Computed values

At the DFT (LDA) level, wurtzite MgTe (P63mc) shows a compression modulus of 39 GPa. At the DFT-PBEsol level, TaMoCO (P3m1) shows a resistivity ρ at 300 K of 65.3 micro-ohm cm. According to DFT-PBEsol, cubic ordered Cs$_{0.25}$Rb$_{0.75}$F (Pm$\bar{3}$m) has a Voigt–Reuss–Hill shear modulus of 13.33 GPa, a Young's modulus E in the Hill approximation of 34.55 GPa, a largest normal-mode wavenumber at the simulation cell's Brillouin-zone center of 189.6 1/cm, a mixing energy relative to CsF and RbF in the Fm$\bar{3}$m structure of 11.66 meV/atom, a VRH Poisson's ratio of 0.296 and a longitudinal wave velocity of the polycrystalline aggregate of 3.334 km/s. At the PET-OMat-S (machine-learned potential) level, trigonal GaAl$_{2}$PAs$_{2}$ (P3m1) shows an atomic volume of 22.7 Å³/atom. According to PET-OMat-S (machine-learned potential), half-Heusler HfNiSn (F$\bar{4}$3m) has an average κ$_{L}$ at room temperature of 16.33 W/(m·K) and an average lattice thermal conductivity of the isotopically pure crystal at room temperature of 16.92 W/(m·K). When HfNiSn (F-43m) is measured, the thermal conductivity is 7 W/(m K) (half-Heusler, MgAgAs type, 298 K). According to PET-MAD-S 1.6 (machine-learned potential), TiWN (P3m1) has a Voigt–Reuss–Hill shear modulus of 92.22 GPa, a Young's modulus E in the Hill approximation of 248.4 GPa, an elastic modulus C$_{11}$ of 442.5 GPa, an elastic modulus C$_{12}$ of 180.4 GPa, an elastic modulus C$_{13}$ of 198.7 GPa and an elastic modulus C$_{33}$ of 395.6 GPa. At the DFT-PBEsol level, carobbiite (KF) (remark: doubtful) shows an average linear CTE at room temperature of 32.26 ppm/K. Experimentally, KF (Fm-3m) has a linear thermal expansion coefficient of 30 10⁻⁶/K. At the DFT-PBEsol level, cubic Ag$_{2}$ZnGe (F$\bar{4}$3m) shows a theoretical density of 8.812 g cm⁻³, an average nearest-neighbor distance ⟨d$_{NN}$⟩ of 2.787 Å, a lattice constant a of 6.436 Å and an average Ag-site bond length (8 nearest neighbors) of 2.787 Å. At the DFT-PBEsol level, α-Ti (remark: without LO-TO splitting) shows a maximum zone-center phonon frequency (no LO-TO splitting) of 193 1/cm. According to DFT-PBEsol, delafossite CuRhO2 (R-3m) (+0.8% biaxial strain in the (0001) plane) has a strain energy E$_{s}$ of 0.677 meV/atom and a direction-averaged in-plane stress σ$_{ip}$ (positive for tension) of 1.598 GPa. According to Vashishta (force field), zinc-blende InP (F-43m) (-1.5% uniaxial strain along [001]) has a strain energy E$_{s}$ of 1.068 meV/atom and a uniaxial stress σ (positive in tension) of -0.887 GPa. At the MACE-MPA-0 (machine-learned potential) level, MAX-phase Nb$_{2}$CGa shows an atomic volume of 14.8 Å³/atom. At the DFT-PBEsol level, zinc-blende InN shows a theoretical density of 6.879 g cm⁻³, an average nearest-neighbor distance ⟨d$_{NN}$⟩ of 2.162 Å, a lattice constant a of 4.992 Å and an average In-site bond length (4 nearest neighbors) of 2.162 Å. As measured, it has a density of 6.97 g/cm³ (cubic, X-ray) and a = 4.98 Å (3C, 298 K). According to DFT-PBEsol, rhombohedral WMoC (R3m) has an atomic volume of 12.2 Å³/atom. According to PET-OMAD-S (machine-learned potential), tetragonal ScAlRh$_{2}$ (P4/mmm) has a Debye temperature from elastic wave velocities of 426.4 K. At the PBE+D3 level, cubic BN (F$\bar{4}$3m) (at 4 GPa) shows a harmonic average of the effective mass of holes over crystal directions of 0.522 mₑ. At the GW (G₀W₀@PBE) level, AlSb (+3% uniaxial strain along [110], other dimensions held) shows a calculated band-gap energy of 1.50 eV. In the lab, unstrained AlSb (F-43m) shows a band gap of 1.6 eV (300 K). At the AM05 level, cubic TaWTiRu (F$\bar{4}$3m) shows an atomic volume of 15.3 Å³/atom. According to DFT-PBEsol, trigonal GaBNP (P3m1) (+3% biaxial strain in the (0001) plane) has a v$_{t}$ (polycrystal) of 5.103 km/s and a Debye temperature from elastic wave velocities of 724.0 K. At the DFT-r2SCAN level, cubic Zr$_{4}$CN$_{3}$ (Pm$\bar{3}$m) shows an electron-phonon coupling constant λ of 0.643 and an average distance an electron travels between collisions at room temperature of 5.981 nm. At the optB88-vdW level, trigonal AgCuTi (P3m1) shows an electronic density of states near the Fermi level (within about 0.2 eV) of 0.878 states/eV per atom and a mean carrier speed at the Fermi energy of 3.134 10⁵ m/s. According to DFT-PBEsol, zinc-blende GaN has an electron effective mass of 0.16 mₑ. In the lab, it shows an electron mass of 0.15 m_e (zincblende). According to DFT-PBEsol, ZnSe (-2.4% biaxial strain in the (001) plane) has a compression modulus of 72 GPa. When unstrained ZnSe (F-43m) is measured, the bulk modulus is 62.4 GPa. At the DFT-PBEsol level, cristobalite-type BPO$_{4}$ (+3% biaxial strain in the (100) plane) (remark: without LO-TO splitting) shows a maximum zone-center phonon frequency (no LO-TO splitting) of 1102 1/cm.